Computed values

Au2(SO4)3 [Cc] (start: HSE06) was studied in G0W0@HSE06 with spin-orbit coupling, where its theoretical band gap equals 4.33 eV.

Within DFT-PBE, FeP4 [P21/c] is found to have a theoretical band gap of 0.30 eV. Experiment gives FeP4 (monoclinic, P21/c) a band gap of 0.32 eV (300 K, thermal gap, twice the resistivity activation energy, resistivity vs temperature).

Within DFT-HSE06, Hg2BrCl [I4mm] is found to have a theoretical band gap of 2.99 eV.

Gd2H4S [R-3m] was studied in DFT-r2SCAN, where its theoretical band gap equals 1.67 eV.

Within DFT-HSE06, K2AgVS4 [Fddd] is found to have a theoretical band gap of 2.32 eV.

Within r2SCAN+rVV10, NaNbTe2 [P6_3/mmc] is found to have a theoretical band gap of 0.62 eV.

Mn3SeS2 [Immm] was studied in r2SCAN+rVV10, where its theoretical band gap equals 1.48 eV.

Mg2ZnWN4 [I-42m] was studied in DFT-HSE06, where its theoretical band gap equals 3.22 eV.

Within DFT-r2SCAN, Ti3AsSe3 [P6_3/m] is found to have a theoretical band gap of 0.00 eV.

Sn3Se2S4 [C2/m] was studied in DFT-HSE06, where its theoretical band gap equals 1.90 eV.

CsI2Br [Pnma] was studied in DFT-HSE06, where its theoretical band gap equals 2.82 eV.

ZnGeAsP [Pmc2_1] was studied in DFT-HSE06, where its theoretical band gap equals 0.49 eV.

Within DFT-HSE06, SrCu2GeSe4 [Ama2] is found to have a theoretical band gap of 1.19 eV.

LiMg2TcN4 [Pnma] was studied in DFT-HSE06, where its theoretical band gap equals 3.06 eV.

Within DFT-HSE06, SO2 [Aea2] is found to have a theoretical band gap of 4.09 eV.

SrNiSi3 [I4mm] was studied in DFT-r2SCAN, where its theoretical band gap equals 0.00 eV.

Within r2SCAN+rVV10, AgSe [R-3m] is found to have a theoretical band gap of 0.00 eV.

Within r2SCAN+rVV10, KGeI3 [P2_1] is found to have a theoretical band gap of 2.12 eV.

AgBaTeF [P4/nmm] was studied in DFT-HSE06, where its theoretical band gap equals 2.52 eV.

Within r2SCAN+rVV10, Sr2YN2 [P-3m1] is found to have a theoretical band gap of 0.00 eV.

Within DD-RSH-CAM with spin-orbit coupling, Sn3O4 [P21/c] is found to have a theoretical band gap of 2.84 eV. Experimentally, Sn3O4 (P21/c) has a band gap of 2.46 eV (powder, nanostructure, UV-vis diffuse reflectance).

Within DFT-r2SCAN, LaBe2N2 [P4/mbm] is found to have a theoretical band gap of 0.00 eV.

CaSc4P4 [I4/mmm] was studied in DFT-r2SCAN, where its theoretical band gap equals 0.00 eV.

PtSbAs [P213] was studied in DFT-HSE06, where its theoretical band gap equals 0.35 eV.